Computed values

GdAu$_3$Al$_7$ [R$\bar{3}$c, rhombohedral] | PBE | volume: 18.3 A^3/atom; vs lab value: volume 17.76 Å³/atom (diffraction)
BiSbS3 [R3m], at 8 GPa | PBEsol | volume: 20.2 A^3/atom
Sr$_2$ZrTiO$_6$ [I4/m, tetragonal] | MACE-MPA-0 (machine-learned potential) | volume: 13.3 A^3/atom
EuPd$_2$Ge$_2$ [P4/nmm, tetragonal], under biaxial strain of +1.5% in the (110) plane | PET-OMat-S (machine-learned potential) | volume: 19.8 A^3/atom
ZrPtSe$_4$ [P2/c, monoclinic], under biaxial strain of +1% in the (100) plane | PBE+D3(BJ) | volume: 22.8 A^3/atom
Ni3Cd3AlAs [Pmm2] | PBE | volume: 16.2 A^3/atom
Cs$_3$Bi$_2$ [C2/c, monoclinic] | PBEsol | volume: 49.7 A^3/atom; vs lab value: volume 50.91 Å³/atom (293 K, diffraction)
RuSi$_2$ [Fm$\bar{3}$m, cubic] | PBE | volume: 15.4 A^3/atom
wurtzite ZnS, under biaxial strain of +1% in the (0001) plane | PBE | volume: 20.4 A^3/atom; vs lab value: unstrained ZnS (P63mc): volume 19.81 Å³/atom (diffraction)
HfC [P6$_3$/mmc, hexagonal], at 10 GPa | PBE | volume: 12.7 A^3/atom
La$_2$Co$_3$ [Cmce, orthorhombic], +1% strain applied along the [100] axis | PBE | volume: 19.2 A^3/atom; vs lab value: unstrained La2Co3 (Cmce): volume 19.59 Å³/atom (diffraction)
InGaPAs [P$\bar{4}$m2, tetragonal], under biaxial strain of +1.5% in the (001) plane | LAK | volume: 25.7 A^3/atom
W$_2$MoCrC$_4$ [Cm, monoclinic] | WC | volume: 9.9 A^3/atom
B2NP [P3m1] | LDA | volume: 8.5 A^3/atom
BaPbSn$_2$O$_6$ [P4/mmm, tetragonal] | WC | volume: 14.1 A^3/atom
SiO$_2$ [C222$_1$, orthorhombic] | MACE-MPA-0 (machine-learned potential) | volume: 15.8 A^3/atom; vs lab value: volume 15.08 Å³/atom (diffraction)